Within rev-vdW-DF2, a sheet of SrGe2P2 (R-3m) (1 layer) is found to have an IP of 4.6 eV. A sheet of Sb3AsSe6 (P21/m) (1 layer) was studied in vdW-DF2, where its IP equals 5.3 eV. A (11-20) slab of LiBaP (#187) (t_film = 8.7 Å) was studied in DFT-PBEsol, where its IP equals 2.6 eV. Within r2SCAN+D3(BJ), a free-standing 2D crystal of Re2SSeTe2 (#2) (2-layer) is found to have an IP of 5.1 eV. The (100) surface of Cs2AuH5 (I4mm) (6.2 Å film) was studied in WC, where its IP equals 3.1 eV. Within DFT (r2SCAN), a (0 0 1) slab of ScPdP (#62) (t_film = 3.7 Å) is found to have an IP of 3.9 eV. Within DFT (LDA), the (0001) surface of Ca3InN3 (P63/m) (5.0 Å film) is found to have an IP of 4.4 eV. A (1 0 1) slab of Zn2GeTe4 (#121) (t_film = 10.6 Å) was studied in WC, where its IP equals 5.0 eV. A (0 0 1) slab of ullmannite-type IrBiTe (t_film = 13.0 Å) was studied in r2SCAN+SOC, where its IP equals 4.6 eV. A sheet of HfZrS2Se2 was studied in DFT (r2SCAN), where its IP equals 6.2 eV. A (0 1 0) slab of Cu2HgGeS3Te (#8) (t_film = 11.9 Å) was studied in HISS+SOC, where its IP equals 6.4 eV. The (010) surface of Ga2SSe2 (Cm) (11.3 Å film) was studied in optPBE-vdW, where its IP equals 6.1 eV. Within HSE12, a (0 0 1) slab of black orthorhombic cesium lead iodide (t_film = 8.8 Å) is found to have an IP of 6.4 eV. When CsPbI3 (orthorhombic perovskite, Pnma) is measured, the ionisation energy is 6.25 eV (film, UPS with fitted band onset). A film, in (001) orientation, of sodium antimony disulfide (~11 Å thick, outermost Na replaced by Li) was studied in BEEF-vdW, where its IP equals 5.2 eV. A sheet of Sb4SeTe5 (P2/m) (1 layer) was studied in DFT (LDA), where its IP equals 5.0 eV. A (0 1 0) slab of arsenopyrite-type FeAsTe (t_film = 6.0 Å) was studied in HSEsol, where its IP equals 5.7 eV.